Computed values

rhombohedral InB5P6 [#146] by revM11 -> calculated smallest direct gap 6.556 eV
SiSnO4 [Cmmm] by HSE -> calculated smallest direct gap 4.148 eV
B1 CaO, -1.6% uniaxial strain along [110] by r2SCAN+D3(BJ) -> calculated smallest direct gap 4.515 eV; vs measured: unstrained CaO (Fm-3m): smallest direct gap 7.08 eV (assigned to Γ though others put the least direct gap at X, at an unstated temperature)
tetragonal CuAgZnTiS4 [#82] by r2SCAN0 -> calculated smallest direct gap 2.978 eV
tetragonal AgInAt4 [#82], +1.6% biaxial strain in the (001) plane, other dimensions held by HSE -> calculated smallest direct gap 2.229 eV
tetragonal K2NaPO4 [#82] by HSE -> calculated smallest direct gap 6.053 eV
monoclinic K2AuCuSe2 [#12] by HSE -> calculated smallest direct gap 2.381 eV
delafossite AgInO2 [#166], +1.2% uniaxial strain along [1-100] by GW (G₀W₀@r2SCAN) -> calculated smallest direct gap 2.502 eV; vs measured: unstrained AgInO2 (3-layer polytype, R-3m): smallest direct gap 3.0 eV (powder, diffuse reflectance)
orthorhombic Ag2TiS3 [#36] by evGW0@r2SCAN -> calculated smallest direct gap 1.595 eV
rhombohedral NaBrCl2 [#166] by WC -> calculated smallest direct gap 2.413 eV
cubic ordered Mg0.25Zn0.75S [#215] by WC -> calculated smallest direct gap 2.212 eV; vs measured: Mg0.25Zn0.75S (alloy, P63mc): band gap 3.95 eV (film, 300 K, optical transmission)
hexagonal BaZnOTe [#186] by HSE -> calculated smallest direct gap 2.962 eV
tetragonal In2GaP2As [#119] by DFT-LDA -> calculated smallest direct gap 0.183 eV
Li2TlAsO4 [I-42m] by r2SCAN+rVV10 -> calculated smallest direct gap 3.377 eV
orthorhombic InGa2N3 [#44], at 7.5 GPa by r²SCAN -> calculated smallest direct gap 1.237 eV
orthorhombic Hf2N2Se [#71], on the lattice of Hf2N2S by GLLB-SC -> calculated smallest direct gap 3.436 eV
monoclinic MgZnPbSnS4 [#10], +2.4% uniaxial strain along [010], other dimensions held by HSE -> calculated smallest direct gap 0.732 eV
GaAlB3N5 [R3m] by mBJ -> calculated smallest direct gap 4.268 eV
cubic SrCaAuP [#216] by PBE0 -> calculated smallest direct gap 1.543 eV
CaF2 [Pnma] by DD-RSH-CAM -> calculated smallest direct gap 13.72 eV; vs measured: CaF2 (fluorite, Fm-3m): smallest direct gap 11.7 eV (single crystal, Γ15-Γ1 interband transition, above exciton peak, reflection spectra)
Fr4ZnP2 [R-3m] by HISS+SOC -> calculated smallest direct gap 1.405 eV
monoclinic RbHS [#11], +0.75% biaxial strain in the (010) plane by r2SCAN+D3(BJ)-ATM -> calculated smallest direct gap 3.703 eV
rhombohedral Cd2Hg5Te7 [#160] by HISS -> calculated smallest direct gap 0.472 eV
Cu2CdSiSeTe3 [Cm], -1% uniaxial strain along [100] by HISS -> calculated smallest direct gap 1.729 eV, energy relative to the unstrained cell 0.582 meV/atom, uniaxial stress, positive in tension -0.699 GPa
rhombohedral CaPdP2O6 [#146] by HSE -> calculated smallest direct gap 2.728 eV
rhombohedral MgAcGeBr [#166] by HSE06+D3(BJ) -> calculated smallest direct gap 1.531 eV
cubic Ba2LaBiO6 [#225] by r2SCAN+rVV10 -> calculated smallest direct gap 3.133 eV; vs measured: Ba2LaBiO6 (C2/m): band gap 1.6 eV (optical absorption)
trigonal Ba3SrTa2O9 [#164], +2% biaxial strain in the (0001) plane by EV93 -> calculated smallest direct gap 3.647 eV
rhombohedral LiSc2NbO6 [#146] by GW (G₀W₀@r2SCAN) -> calculated smallest direct gap 5.848 eV
hexagonal NaAgF2 [#194] by DD-RSH-CAM -> calculated smallest direct gap 7.038 eV
Cd3Zn3SeTe5 [P3m1], +3% uniaxial strain along [0001], other dimensions held by HSE -> calculated smallest direct gap 1.039 eV, energy relative to the unstrained cell 7.275 meV/atom, uniaxial stress, positive in tension 2.445 GPa
tetragonal GaAsS4 [#82], at 3 GPa by HSE -> calculated smallest direct gap 3.127 eV